First-principles data

Calculations on spinel CdCr2S4 with vdW-DF-cx yield a net magnetization of 0.9 Bohr magnetons per atom. In experiments on it, the saturation moment per atom is 0.843 μB (spinel).

With RPBE, we obtain for Gd2CuO4 (space group I4/mmm) (remark: in its own antiferromagnetic order) a net magnetization of 0.0 Bohr magnetons per atom.

With vdW-DF2, we obtain for GdRu2 (space group P63/mmc) a net magnetization of 2.3 Bohr magnetons per atom. Measurements on it find a saturation moment per atom of 2.1 μB (MgZn2 type, 0 K).

Calculations on H-phase Ti2AlC with r2SCAN+D4 yield a net magnetization of 0.0 Bohr magnetons per atom.

Calculations on monoclinic V6O13 (space group C2/m, No. 12) with rev-vdW-DF2 (remark: in its own antiferromagnetic order) yield a net magnetization of 0.0 Bohr magnetons per atom.

With B3LYP, we obtain for C14 TiCr2 (space group P6_3/mmc, No. 194) a net magnetization of 0.0 Bohr magnetons per atom.

Calculations on 3R-CuCrO2 with r²SCAN (remark: in its own antiferromagnetic order) yield a net magnetization of 0.0 Bohr magnetons per atom.

With r2SCAN0, we obtain for tetragonal TiRh (space group P4/mmm, No. 123) (remark: in its own antiferromagnetic order) a net magnetization of 0.0 Bohr magnetons per atom.

With BEEF-vdW, we obtain for NiNb2O6 (space group Pbcn) (remark: in its own antiferromagnetic order) a net magnetization of 0.0 Bohr magnetons per atom.

With PBEsol, we obtain for rock-salt CoO (space group Fm-3m) (remark: in its own antiferromagnetic order) a net magnetization of 0.0 Bohr magnetons per atom.

With revPBE+D3, we obtain for trigonal FeBr2 (space group P-3m1, No. 164) (remark: D3 may have made this false; in its own antiferromagnetic order) a net magnetization of 0.0 Bohr magnetons per atom. In experiments on FeBr2 (P-3m1), the saturation moment per atom is 1.416 μB (in a saturating field, 4.2 K, magnetization above the metamagnetic transition at 3.15 T).

With HSE06+D3, we obtain for hcp Tb (space group P6_3/mmc, No. 194) (remark: 4f moments left out) a net magnetization of 0.7 Bohr magnetons per atom. Measurements on Tb (P63/mmc) find a saturation moment per atom of 9.34 μB (extrapolated to 0 K).